Simulation summary

With PBEsol, we obtain for TiWC2 (#194) a resistivity at 300 K of a square wire 8 nm wide of 78.6 μΩ cm. With r2SCAN+rVV10, we obtain for BaPd2Bi2 (#129) a formation energy of -0.70 eV/atom. With r2SCAN, we obtain for nickel monoaluminide (#198) a resistivity at 300 K of a square wire 8 nm wide in r2SCAN of 57.6 μΩ cm. With an independent-particle absorption spectrum (r2SCAN+D4, shifted to HSE06's gap), we obtain for Nb2O2Br3Cl (#1) an electronic permittivity by independent particles of 5.39 and a calculated height of the onset of absorption above the band gap of 0.29 eV. With r2SCAN+D4, we obtain for bismuth telluroiodide (#156) a magnetic moment of 0.00 μB/atom. Calculations on NbMoB4 (#191) with r2SCAN yield a magnetic moment of 0.00 μB/atom. With r2SCAN+rVV10, we obtain for La4Ge3S12 (R3c) a calculated band gap of 2.32 eV. With r2SCAN, we obtain for CaSiH (#63) a density of 2.28 g/cm³, an energy above competing phases of 70 meV/atom, a cohesive energy of 3.52 eV/atom and a states at Fermi level of 0.22 per eV per atom. With HSE06, we obtain for ordered Ga1.5Al0.5O3 (#146) a calculated least direct gap of 5.48 eV, a density of 5.91 g/cm³ and an energy above competing phases of 27 meV/atom. In the lab, Ga1.5Al0.5O3 (alloy, monoclinic beta, C2/m) shows a band gap of 5.15 eV (film, XPS energy loss onset). With r2SCAN+rVV10, we obtain for ordered HgI1.5Br0.5 (#8) a formation energy of -0.38 eV/atom. With PBEsol, harmonic, we obtain for K7NaSe3 (#186) (element: K) a lowest optical phonon at Γ (negative if imaginary) by PBEsol of 15 cm⁻¹, a highest phonon at Γ without the LO shift by PBEsol of 167 cm⁻¹, a lowest phonon among the waves that double the cell (negative if imaginary) by PBEsol of -13 cm⁻¹, a most imaginary phonon (negative, or 0 if there is none) by PBEsol of -13 cm⁻¹ and a top of the phonon spectrum by PBEsol of 167 cm⁻¹. Calculations on SrCu2GeSe4 (Ama2) with HSE06 yield a calculated band gap of 1.19 eV.